{"compound": "SrB₆ (strontium boride)", "space_group": "Pm-3m", "method": "vdW-DF-cx", "formation energy from the elements [eV per atom]": -0.47, "experiment": "formation enthalpy = -50.4 kcal/mol (298 K)"}
{"compound": "MnTiO₃-I", "method": "DFT-PBEsol", "remark": "the highest of several in any direction", "LO phonon frequency at Γ [cm⁻¹]": 653}
{"compound": "α-alane (AlH₃)", "method": "DFT (LDA)", "formation energy from the elements [eV per atom]": -0.13, "experiment": "formation enthalpy = -11 kJ/mol"}
{"compound": "CaAl4O7", "space_group": "C2/c", "method": "DFT (r2SCAN)", "cell volume per atom [Å³ per atom]": 12.4, "experiment": "volume = 12.43 Å³/atom (diffraction)"}
{"compound": "PtS (platinum sulfide)", "space_group": "P4₂/mmc", "method": "vdW-DF2", "cell volume per atom [Å³ per atom]": 20.8, "experiment": "volume = 18.36 Å³/atom (diffraction)"}
{"compound": "orthorhombic SiS2", "space_group": "Ibam", "method": "revTPSS", "remark": "it relaxed far from the starting structure", "a-axis lattice constant [Å]": 6.931, "lattice constant b [Å]": 12.330, "cell parameter along the c axis [Å]": 5.558, "experiment": "a = 5.564 Å (structure determination, on the paper's own axes)"}
{"compound": "GdFeO3", "space_group": "Pnma", "method": "r2SCAN0", "shear modulus (isotropic average) [GPa]": 97.4, "isotropic Young's modulus [GPa]": 252, "aggregate Poisson's ratio": 0.295, "elastic constant C11 [GPa]": 316, "elastic constant C12 [GPa]": 149, "elastic constant C13 [GPa]": 154}
{"compound": "chalcopyrite LiInTe₂", "system": "on the r2SCAN+rVV10 structure", "method": "r2SCAN with spin-orbit coupling", "theoretical VBM–CBM gap [eV]": 1.71, "experiment": "band gap = 1.46 eV (chalcopyrite)"}
{"compound": "γ-Sn₃N₄", "method": "r2SCAN+D3", "a-axis lattice constant [Å]": 9.009, "experiment": "a = 9.037 Å (powder, neutron diffraction)"}
{"compound": "K₂Mn(SO₄)₂·2H₂O", "space_group": "P-1", "method": "revPBE", "remark": "it relaxed far from the starting structure", "formation energy from the elements [eV per atom]": -1.36, "experiment": "K2Mn(SO4)2(H2O)2 (phase not stated): formation enthalpy = -743.7 kcal/mol, or -1.697 eV/atom (298 K)"}
{"compound": "CsTa₃O₆(SeO₃)₂", "space_group": "P-3m1", "method": "revTPSS", "formation energy from the elements [eV per atom]": -2.11}
{"compound": "ZrSi₂ (zirconium silicide)", "space_group": "Cmcm", "method": "PBE+D3", "a-axis lattice constant [Å]": 3.665, "lattice constant b [Å]": 14.530, "cell parameter along the c axis [Å]": 3.644, "experiment": "a = 3.697, b = 14.74, c = 3.666 Å (powder, Debye-Scherrer X-ray diffraction, on the paper's own axes)"}
{"compound": "rhombohedral CsGeI₃", "method": "DFT (r2SCAN)", "formation energy from the elements [eV per atom]": -0.94}
{"compound": "rutile-type IrO₂", "method": "vdW-DF2", "cell volume per atom [Å³ per atom]": 11.6, "experiment": "volume = 10.68 Å³/atom (diffraction)"}
{"compound": "CsCl-type GdRh", "method": "DFT-PBE", "longitudinal sound velocity [km/s]": 3.65, "speed of sound (shear) [km/s]": 1.60, "Debye temperature T_D [K]": 196, "experiment": "Debye temperature = 198 K (CsCl type, polycrystal, calorimetric, heat pulse calorimetry)"}
{"compound": "Li₂ZnGe (lithium zinc germanide)", "space_group": "F-43m", "method": "HSEsol", "a-axis lattice constant [Å]": 6.061, "experiment": "a = 6.114 Å (diffraction)"}
{"compound": "Cs₃Nb₂AsSe₁₁", "space_group": "Cc", "method": "DFT (r2SCAN)", "theoretical VBM–CBM gap [eV]": 1.46}
{"compound": "cubic Cs₂AgBiBr₆", "method": "rVV10", "remark": "without LO-TO splitting", "highest optical phonon frequency at Γ [cm⁻¹]": 175, "experiment": "highest zone-centre phonon = 177 cm⁻¹ (by Raman spectroscopy, on a single crystal)"}
{"compound": "NaCl (sodium chloride)", "system": "on the r2SCAN structure", "method": "r2SCAN with independent particles and G0W0's gap, at 589 nm", "real part of the refractive index": 1.52, "linear birefringence": 0.000, "experiment": "refractive index = 1.54 (visible)"}
{"compound": "fluorite ThO₂", "method": "DFT-PBEsol", "shear modulus (isotropic average) [GPa]": 95.3, "isotropic Young's modulus [GPa]": 247, "aggregate Poisson's ratio": 0.297, "elastic constant C11 [GPa]": 371, "elastic constant C12 [GPa]": 119, "elastic constant C13 [GPa]": 119, "experiment": "shear modulus = 95 GPa (typical, dense ceramic), Young's modulus = 261 GPa (polycrystal, 298 K, resonance), Poisson's ratio = 0.28 (fluorite, 298 K), C11 = 367 GPa (cubic, single crystal, 298 K), C12 = 106 GPa (cubic, single crystal, 298 K)"}
{"compound": "TiMn₂ Laves phase", "method": "SCAN", "μ_spin(Ti) [μB]": 0.43, "μ_spin(Mn) [μB]": 2.60}
{"compound": "GaN (gallium nitride)", "method": "revPBE", "highest Γ-point phonon frequency including LO-TO splitting [cm⁻¹]": 686, "experiment": "zone-centre LO phonon = 741 cm⁻¹ (E1, Raman)"}
{"compound": "intermetallic CeIn₃", "space_group": "Pm-3m", "method": "PET-OMATPES (a learned potential that was trained on r2SCAN), at its own relaxed structure and not DFT's", "cell volume per atom [Å³ per atom]": 26.0, "experiment": "volume = 25.80 Å³/atom (diffraction)"}
{"compound": "Sr2Si5N8", "space_group": "Pmn21", "method": "rVV10", "formation energy from the elements [eV per atom]": -1.23}
{"compound": "L12 ThRh₃", "method": "r2SCANh", "formation energy from the elements [eV per atom]": -0.83, "experiment": "formation enthalpy = -321.7 kJ/mol (cubic, 298 K)"}
{"compound": "chalcopyrite AgGaTe₂", "method": "r2SCANh", "a-axis lattice constant [Å]": 6.361, "cell parameter along the c axis [Å]": 12.084, "experiment": "a = 6.32, c = 11.983 Å (chalcopyrite, 301 K, X-ray powder diffraction)"}
{"compound": "chalcopyrite ZnSnAs2", "space_group": "I-42d", "method": "r2SCAN+rVV10, corrected for spin-orbit coupling", "theoretical minimum direct energy gap [eV]": 0.27, "experiment": "band gap = 0.7 eV (polycrystal, thermal gap from Arrhenius slope of high-temperature conductivity)"}
{"compound": "K₄Nb₆O₁₇ (potassium niobium oxide)", "space_group": "Pna2₁", "method": "r2SCAN+D4", "remark": "without LO-TO splitting", "highest optical phonon frequency at Γ [cm⁻¹]": 923}
{"compound": "CoCr₂O₄ spinel", "method": "LAK", "formation energy from the elements [eV per atom]": -2.27, "experiment": "formation enthalpy = -1430 kJ/mol (298 K, thermochemical tables)"}
{"compound": "alunite (KAl₃(SO₄)₂(OH)₆)", "method": "SCAN", "shear modulus (isotropic average) [GPa]": 54.1, "isotropic Young's modulus [GPa]": 129, "aggregate Poisson's ratio": 0.190, "elastic constant C11 [GPa]": 195, "elastic constant C12 [GPa]": 52.9, "elastic constant C13 [GPa]": 28.8}
{"compound": "orthorhombic LaGaO₃", "space_group": "Pnma", "method": "revPBE", "B_0 [GPa]": 145, "experiment": "bulk modulus = 165 GPa (second-order Birch-Murnaghan fit to published V-P data)"}
{"compound": "Mg2Pb", "space_group": "Fm-3m", "method": "vdW-DF3-opt2", "elastic constant C33 [GPa]": 62.8, "elastic constant C44 [GPa]": 27.6, "elastic constant C66 [GPa]": 27.6, "experiment": "C44 = 30.9 GPa"}